Calculated properties

| crystal | symmetry | observed | functional | result |
|---|---|---|---|---|
| gallium(III) nitride (GaN) | - | C44 = 101 GPa (wurtzite), Poisson's ratio = 0.23 (biaxial strain, survey of literature data, x-ray lattice strain), microindentation hardness = 10.2 GPa (wurtzite), longitudinal speed of sound = 7.8 km/s (from the single-crystal elastic constants), transverse speed of sound = 4.444 km/s (single crystal, average of measured single-crystal elastic constants), Debye temperature = 600 K (wurtzite) | DFT (PBEsol) | C44 89.87 GPa; isotropic Poisson ratio (VRH) 0.262; hardness (Vickers, empirical estimate) 15.86 GPa; longitudinal wave velocity of the polycrystalline aggregate 7.352 km/s; shear sound speed (polycrystalline) 4.177 km/s; elastic-constant Debye temperature T_D 611.6 K |
| aluminum nitride (AlN) | - | C44 = 118 GPa, Poisson's ratio = 0.24 (ceramic, substrate material), Vickers hardness = 1200 kgf/mm² (hexagonal), longitudinal speed of sound = 10.92 km/s (single crystal, average of measured single-crystal elastic constants), transverse speed of sound = 6333 m/s (wurtzite), Debye temperature = 962 K (wurtzite, for T < 300 K) | PET-MAD-S 1.6 (machine-learned potential) | C44 117.7 GPa; isotropic Poisson ratio (VRH) 0.231; hardness (Vickers, empirical estimate) 19.10 GPa; longitudinal wave velocity of the polycrystalline aggregate 10.51 km/s; shear sound speed (polycrystalline) 6.220 km/s; elastic-constant Debye temperature T_D 939.5 K |
| manganese ditelluride (MnTe2) | Fd-3m, #227 | MnTe2 (pyrite, Pa-3): ordered moment = 5 μB (for Mn) | DFT (PBE) | C44 13.78 GPa; maximum spin magnetic moment on a single atom 3.153 μB |
| indium(III) nitride (InN) | - | Vickers hardness = 11.2 GPa, Debye temperature = 660 K (298 K); InN (P63mc): C44 = 55 GPa (film, grazing-incidence inelastic x-ray scattering) | GFN1-xTB (tight binding) | C44 22.82 GPa; isotropic Poisson ratio (VRH) 0.335; hardness (Vickers, empirical estimate) 4.307 GPa; longitudinal wave velocity of the polycrystalline aggregate 4.325 km/s; shear sound speed (polycrystalline) 2.155 km/s; elastic-constant Debye temperature T_D 277.7 K |